DFT results

SOGGA11 predicts that hexagonal perovskite Ba5Ta4O15 has a calculated minimum direct energy gap of 3.461 eV.
DFT (LDA) gives BeCdSi2As4 [I-4] a calculated minimum direct energy gap of 1.151 eV.
SCAN+rVV10 predicts that weberite-type La3TaO7 (-3% [010] uniaxial strain) has a calculated minimum direct energy gap of 3.941 eV. When unstrained La3TaO7 (orthorhombic weberite, Cmcm) is measured, the band gap is 4.6 eV.
hybrid DFT (HSE06) predicts that K3TeH [Pm-3m, no. 221] has a calculated minimum direct energy gap of 3.960 eV.
WC predicts that MgScIrPb [F-43m, no. 216] has a calculated minimum direct energy gap of 0.308 eV.
r2SCAN-L gives ordered GaAs0.25P0.25Sb0.5 [I-4, no. 82] (+0.5% [100] uniaxial strain) a calculated minimum direct energy gap of 0.657 eV.
DD-r2SCANH predicts that ordered Sr0.5Ba0.5O2 [C2, no. 5] (in the SrCaO4 lattice) has a calculated minimum direct energy gap of 5.669 eV.
HSE12+SOC predicts that 9R perovskite BaSiO3 has a calculated minimum direct energy gap of 6.163 eV.
hybrid DFT (HSE06) gives ZnS [P3m1, no. 156] a calculated minimum direct energy gap of 3.427 eV. Measurements on ZnS (sphalerite, F-43m) find a band gap of 3.6 eV (at Γ).
hybrid DFT (HSE06) gives CsLi2TeBr [I4mm] a calculated minimum direct energy gap of 3.587 eV.
PBEsol+D3(BJ) gives ordered GaP0.75As0.25 [P-43m, no. 215] a calculated minimum direct energy gap of 1.186 eV.
hybrid DFT (HSE06) gives Ga3BP4 [R3m, no. 160] a calculated minimum direct energy gap of 1.571 eV.
DD-PBE0 predicts that InAlBP3 [Cm, no. 8] has a calculated minimum direct energy gap of 1.202 eV.
WC predicts that hexagonal LiO [P63/mmc, no. 194] (-1.5% [11-20] uniaxial strain) has a calculated minimum direct energy gap of 2.012 eV. In experiments on unstrained LiO (P63/mmc), the optical gap is 3.0 eV (powder, 295 K, UV/Vis diffuse reflectance).
rSCAN predicts that ScInN2 [R3m] (-1.5% biaxial strain in the (0001) plane) has a calculated minimum direct energy gap of 1.712 eV.
hybrid DFT (HSE06) predicts that Tl2Ga2S3Se [Cm] has a calculated minimum direct energy gap of 2.437 eV.
DFT (PBEsol) gives ZnTe [P6422, no. 181] a calculated minimum direct energy gap of 0.470 eV. As measured, ZnTe (F-43m) has a band gap of 2.26 eV.
DFT (LDA) gives ordered Mg0.2Cd0.8S0.2Se0.8 [R3m, no. 160] (in the MgZn4SSe4 lattice) a calculated minimum direct energy gap of 1.044 eV.
hybrid DFT (HSE06) gives CaSnN2 [I-42d, no. 122] a calculated minimum direct energy gap of 2.391 eV. As measured, CaSnN2 (R-3m) has a band gap of 2.3 eV (UV-vis diffuse reflectance).
DD-r2SCANH gives SnPbAuBr7 [P1] a calculated minimum direct energy gap of 2.260 eV.
hybrid DFT (HSE06) gives ZnAlAsS [R3m, no. 160] a calculated minimum direct energy gap of 2.279 eV.
DFT (PBEsol) predicts that Au2AsPSe8 [C2, no. 5] has a calculated minimum direct energy gap of 0.719 eV.
DSH+SOC predicts that La4S2TeSeH4 [C2/m, no. 12] (-1.5% (010) biaxial strain) has a calculated minimum direct energy gap of 2.923 eV.
HSE12s gives Sn3GeO8 [P-4m2] (at 2.5 GPa) a calculated minimum direct energy gap of 4.345 eV.